Calculated properties

[OFR2] rhombohedral Sr-Pt-Zn compound Sr2PtZn (R3m): energy of formation = -0.6 eV per atom
[DFT-HSE06] monoclinic Sr3Al2As3P (C2), uniaxially strained by +1.2% along [100]: lowest optical phonon at the zone centre (negative if imaginary) = 58.20 cm⁻¹
[DFT-HSE06] orthorhombic ordered MgS0.2Se0.8 (Immm) (remark: doubtful): mean electron mass = 0.29 electron masses
[mBEEF] Ni3Ga (Pm-3m): net moment = 0.2 μB per atom [expt.: Ni3Ga (Pm-3m): saturation moment per atom = 0.029 μB (doped with 0.1 at.% Fe; printed per Fe atom, magnetization)]
[PET-OMAD-S (machine-learned potential)] rhombohedral scandium indium sulfide ScInS2 (R3m): lowest optical phonon at the zone centre (negative if imaginary) = 50.41 cm⁻¹
[evGW0@PBEsol] rhombohedral potassium bismuth selenide KBiSe2 (R3m), at p = 3 GPa: calculated smallest direct gap = 2.162 eV [expt.: KBiSe2 (alloy, Fm-3m) at ambient pressure: band gap = 0.84 eV (diffuse reflectance)]
[PBEsol+SOC] orthorhombic Mo-Co-Pt compound MoCoPt2 (Cmcm): density of states within about 0.4 eV of the Fermi level = 1.103 states/eV per atom, largest spin moment on one atom = 0.954 μB, largest orbital moment on one atom, in size = 0.051 μB
[DFT (LDA)] cubic In4TeN3 (Pm-3m) (remark: doubtful: it includes the strain energy of another functional's geometry): energy of mixing from InTe and InN in the Fm-3m structure = 792.0 meV/atom
[DFT-r2SCAN] Cs3Li3Bi2 (R-3m): hole mass (harmonic mean over directions) = 1.259 m_e
[DFT-PBEsol] anti-rutile Ti2N, (110)-plane biaxial strain: -1%: calculated band gap = 0.0 eV
[DFT-PBEsol] orthorhombic ordered Hf0.75Zr0.25N (Cmmm): volume = 12 Å³ per atom
[DFT-r2SCAN] MgAg2Cu (I4/mmm), -2.4% biaxial strain in the (110) plane: density of states within about 0.2 eV of the Fermi level = 0.280 states/eV per atom, mean Fermi velocity = 12.71 10⁵ m/s, energy relative to the unstrained cell = 8.313 meV/atom, mean in-plane stress, positive in tension = -3.688 GPa
[r2SCAN+rVV10] Ir2CuZn (P4mm), -0.75% uniaxial strain along [100]: density of states within about 0.2 eV of the Fermi level = 0.656 states/eV per atom, mean Fermi velocity = 3.862 10⁵ m/s, energy relative to the unstrained cell = 0.680 meV/atom, uniaxial stress, positive in tension = -2.217 GPa
[SOGGA11] tetragonal ordered Al0.5In0.5N (P-4m2), uniaxially strained by +1% along [100]: calculated band gap = 1.3 eV [expt.: Al0.5In0.5N (alloy, wurtzite, P63mc): optical gap = 2.56 eV (film, sputtered on sapphire, degenerate n-type 10^20-10^21 cm-3, Burstein-Moss shifted)]
[DFT-HSE06] monoclinic ordered La3AsSb0.5P0.5Bi (C2/m): volume = 32 Å³ per atom
[DFT-HSE06] tetragonal CuAgZnSnS4 (I-4): calculated band gap = 1.2 eV [expt.: CuAgZnSnS4 (I-4): band gap = 1.57 eV (film, reflectance)]